DFT results

r²SCAN gives Ga$_{2}$AlN$_{3}$ (I-4m2) (+1.6% uniaxial strain along [110], other dimensions held) a mean nearest-neighbour (NN) spacing of 1.931 angstrom, a minimum distance from N to its nearest neighbors of 1.905 angstrom and a longest center-to-vertex distance in the N coordination polyhedron of 1.963 angstrom. BLYP gives ordered Mg$_{0.4}$Cd$_{0.6}$S$_{0.6}$Se$_{0.4}$ (R3m) a bulk elastic modulus of 50 GPa. r²SCAN+rVV10 gives Ga2Al2P3As (P3m1) a heat of formation of -0.59 eV/atom. HSE06+BSE gives zinc hexafluorotitanate (Fm-3m) a ground-state direct-exciton binding energy of 2.705 eV, a spectral position of the lowest-energy bright exciton of 4.600 eV and a real part of the complex refractive index at 589 nm with excitonic effects of 1.606. HISS predicts that Fe$_{3}$MnB$_{2}$ (Fmm2) has a magnetic moment per atom of 2.00 μ_B/atom. AM05 gives Ba$_{2}$YAuO$_{6}$ (Fm-3m) a theoretical electronic band gap of 1.69 eV. GGA-PBEsol predicts that TiCu$_{3}$ (Fm-3m) (on the lattice of VCu3) has a DOS near E$_{F}$ (about ±0.2 eV) of 0.673 states/eV per atom and a ⟨v$_{F}$⟩ of 3.458 10⁵ m/s. CHGNet 0.3.0 (machine-learned potential) gives Sn$_{5}$GeSi$_{3}$C$_{3}$ (Cm) (+2% biaxial strain in the (010) plane) a strain energy per atom of 4.812 meV per atom and a mean biaxial stress (tension positive) of 1.910 GPa. HSE predicts that TaNbV (Imma) has an atomic volume of 16.6 Å^3/atom. HSE gives ordered Mg$_{0.25}$Zn$_{0.75}$O (Pmmm) (on the lattice of MgCd3O4) a theoretical E$_{g}$ (direct) of 1.847 eV. Experiment gives Mg0.25Zn0.75O (alloy, wurtzite, P63mc) a band gap of 3.8 eV (film, 300 K, optical absorption). SCAN0 predicts that BaCu$_{2}$SiS$_{3}$Se (P1) has a theoretical E$_{g}$ (direct) of 3.430 eV. r²SCAN+D3(BJ)-ATM predicts that In2Mg (I4/mcm) has a heat of formation of -0.03 eV/atom. GGA-PBEsol gives B2AsSb (P-4m2) (-1.5% uniaxial strain along [001]) an atomic volume of 15.6 Å^3/atom. mBEEF predicts that La$_{2}$RuPd (P4/mmm) has a DOS near E$_{F}$ (about ±0.2 eV) of 0.290 states/eV per atom. r²SCAN predicts that AlPt$_{2}$Si$_{2}$ (C2/m) has a DOS near E$_{F}$ (about ±0.2 eV) of 0.246 states/eV per atom, an intraband plasma frequency ω$_{p}$ (isotropic average) of 4.983 eV and a (ρλ)_avg over directions of 16.21 10⁻¹⁶ Ω m². DFT-LDA predicts that Ca$_{2}$MgF$_{6}$ (I4/mmm) has a theoretical electronic band gap of 6.12 eV.